trigonal Cd3Hg3Be5ZnS12 (space group P31m), -4.5% biaxial strain in the (0001) plane, other dimensions held by PBE → calculated bandgap energy 0.65 eV
trigonal CsRbZrF6 (space group P-3m1), +0.75% uniaxial strain along [1-100] by rSCAN → calculated bandgap energy 7.64 eV
LaF3 (space group P63/m) by PBE → V/N 16.8 Å3/atom; vs lab value: LaF3 (P-3c1): volume 13.74 Å³/atom (diffraction)
trigonal Ge2SbGaTe5 (space group P3m1), +1% biaxial strain in the (0001) plane by rev-vdW-DF2 → D(E) averaged from about 0.2 eV below to about 0.2 eV above E_F 0.272 states/eV per atom, ΔE vs. the undeformed cell 1.044 meV per atom, mean in-plane stress σ_∥ (positive = tensile) 0.636 GPa
ReSeTe (space group P-6m2) by LDA → D(E) averaged from about 0.2 eV below to about 0.2 eV above E_F 0.983 states/eV per atom
tetragonal IrAl3Cu2 (space group P4mm), at 1.5 GPa by WC → D(E) averaged from about 0.2 eV below to about 0.2 eV above E_F 0.386 states/eV per atom
rhombohedral Fe4Co (space group R-3m) by EAM (force field) → V/N 11.6 Å3/atom
monoclinic ZnCdSn2O6 (space group Cm) by PBE → minimum distance from Cd to its nearest neighbors 2.123 angstrom, longest Cd–neighbour distance in the first coordination sphere 2.328 angstrom
rhombohedral InLuO3 (space group R32) by r2SCAN (remark: doubtful) → harmonic average of the effective mass of holes over crystal directions 1.808 m_e
Sc2SeTe2 (space group R-3m) by LDA → elastic constant C33 54.44 GPa, elastic constant C44 18.51 GPa, Poisson's ratio from the Hill-averaged bulk and shear moduli 0.216
AlInN2 (space group R-3m) by GW (G0W0 from PBEsol) → calculated direct gap E_g,dir 3.507 eV; vs lab value: Al0.5In0.5N (alloy, wurtzite, P63mc): optical gap 2.56 eV (film, sputtered on sapphire, degenerate n-type 10^20-10^21 cm-3, Burstein-Moss shifted)
cubic perovskite cesium lead bromide, at 2 GPa by GW (G0W0 from PBE) → calculated bandgap energy 2.30 eV